Computed values

* Pt12SnY3 [P4/mmm, No. 123]: r2SCAN cell length a 4.084 Å, lattice parameter c 16.27 Å
* ilmenite-type GeMgO3: r2SCAN cell length a 4.945 Å, lattice parameter c 13.73 Å; vs observed: a = 4.938, c = 13.743 Å (diffraction)
* O6RuSr2Zn [I4/m, No. 87]: r2SCAN cell length a 5.521 Å, lattice parameter c 8.013 Å
* I3MnRb [P63/mmc, No. 194], substitutional Co impurity at the Mn site (Co_Mn), 1 in 6: r2SCAN cell length a 8.166 Å, lattice parameter c 6.859 Å, average nearest-neighbor distance at the 6-coordinate dopant site 2.821 Å, volumetric strain based on volume per atom -0.908 %